Calculated properties

Within GGA-PBEsol, Ca3RhCu in P21/m (-1.6% biaxial strain in the (100) plane) is found to have a cell volume per atom of 23.3 Å^3/atom.
MoTaCr₂C₄ in Pmm2 (Pmm2-ordered, unlike-pair fraction 67%) was studied in GGA-PBEsol, where its cell volume per atom equals 9.5 Å^3/atom.
Ni6IrPt in P4/mmm was studied in r²SCAN, where its cell volume per atom equals 11.8 Å^3/atom.
LiNa₅SbAs in R3m was studied in GGA-PBEsol, where its cell volume per atom equals 25.8 Å^3/atom.
Within rVV10, GaAuBrI₃ in P1 is found to have a cell volume per atom of 36.6 Å^3/atom.
Within GGA-PBEsol, Cu₈Ge in I4/mmm (under biaxial strain of +1% in the (001) plane) is found to have a cell volume per atom of 11.9 Å^3/atom.
CeNiGe in P63/mmc was studied in PET-OMat-S (machine-learned potential), where its cell volume per atom equals 19.4 Å^3/atom. As measured, CeNiGe (Pnma) has a volume of 18.83 Å³/atom (diffraction).
ReO₃ in P6/mmm was studied in HSE, where its cell volume per atom equals 10.1 Å^3/atom. In the lab, ReO3 (Pm-3m) shows a volume of 13.02 Å³/atom (diffraction).
Within HSE, HfIn₂Br₂I₄ in C2/m is found to have a cell volume per atom of 40.1 Å^3/atom.
Within r²SCAN, TiCu5 in F-43m (+1% uniaxial strain along [110]) is found to have a cell volume per atom of 12.5 Å^3/atom.
Within PET-OMAD-S (machine-learned potential), Ag₂Sr₂PSb in P-6m2 (under biaxial strain of +4.5% in the (10-10) plane) is found to have a cell volume per atom of 26.8 Å^3/atom.
C₁₆H₈F₄I₂N₂O₂ in P-1 was studied in r2SCAN+D4, where its cell volume per atom equals 12.7 Å^3/atom. In the lab, it shows a volume of 12.67 Å³/atom (90 K, diffraction).
Within rev-vdW-DF2, Sb₂SSe₂ in P-3m1 is found to have a cell volume per atom of 26.7 Å^3/atom.
CoYGe in P6₃/mmc was studied in MACE-MPA-0 (machine-learned potential), where its cell volume per atom equals 18.3 Å^3/atom.
Within PET-OMat-S (machine-learned potential), LaYO3 in R-3 (at 9 GPa) is found to have a cell volume per atom of 15.1 Å^3/atom.
Within GGA-PBEsol, MoPbBa₂O₆ in C2/m is found to have a cell volume per atom of 15.8 Å^3/atom.